Simulation summary

[DFT-PBEsol] diamond-cubic Ge: average volume per atom = 23 Å3/atom [expt.: volume = 22.64 Å³/atom (298 K, diffraction)]
[DFT-r2SCAN] La2PtAuAl6 (Cm), at 2 GPa (remark: doubtful): density of states within about 0.2 eV of the Fermi energy = 0.341 states/eV per atom